r2SCAN predicts that CoCaO2 in Fd-3m has a net magnetization of 0.75 μB/atom.
r²SCAN+rVV10 predicts that TlAgTe in P4/nmm has a net magnetization of 0.00 μB/atom.
r²SCAN+rVV10 predicts that Sc2InCl5F2 in C2/m has a net magnetization of 0.00 μB/atom.
r2SCAN predicts that Zn3LuCsTe5 in R3m has a net magnetization of 0.00 μB/atom.
r2SCAN gives Zn3RuY2 in P6_3/mmc a net magnetization of 0.00 μB/atom.
r²SCANh gives TiLi3RbS4 in P-43m a net magnetization of 0.00 μB/atom.
HSEsol gives CuAl2PN4 in I-4 a net magnetization of 0.00 μB/atom.
r2SCAN predicts that La3Al2 in P-3m1 has a net magnetization of 0.00 μB/atom.
r²SCAN+D4 predicts that C3O3N3Cl3 (symclosene) in R-3c has a net magnetization of 0.00 μB/atom.
r²SCAN+rVV10 predicts that AlCoSb2Se6 in Pmn2_1 has a net magnetization of 0.00 μB/atom.
r²SCAN+rVV10 predicts that Cs2(N3)Br in I4/mmm has a net magnetization of 0.00 μB/atom.
r2SCAN gives KBeF3 (potassium trifluoroberyllate) in P2_12_12_1 a net magnetization of 0.00 μB/atom.
r2SCAN gives MgWRh6 in Fm-3m a net magnetization of 0.00 μB/atom.
r²SCAN+rVV10 gives ThBaAs2 in Fd-3m a net magnetization of 0.00 μB/atom.
PBE predicts that LiReO4 (lithium rhenate(VII)) in R-3m has a net magnetization of 0.00 μB/atom.
HSEsol predicts that TiLi2K2Se4 in I-42m has a net magnetization of 0.00 μB/atom.
HSE06 predicts that NbBeNaO4 in I-4 has a net magnetization of 0.00 μB/atom.
r2SCAN gives NbCrEuSrO6 in F-43m a net magnetization of 0.40 μB/atom.
r2SCAN predicts that GaRh2Fe5 in I-4m2 has a net magnetization of 1.89 μB/atom.
r2SCAN gives FeGe (iron monogermanide) in I-4m2 a net magnetization of 0.00 μB/atom. When FeGe (cubic B20, P213) is measured, the saturation moment per atom is 0.5 μB.
r2SCAN predicts that LaRh3In3 in I4/mmm has a net magnetization of 0.00 μB/atom.
r²SCAN+rVV10 gives HgC2F6 in R-3m a net magnetization of 0.00 μB/atom.
r2SCAN predicts that CaIn2Te4 in I-4 has a net magnetization of 0.00 μB/atom.
r2SCAN gives SnPtZr in Pnma a net magnetization of 0.00 μB/atom.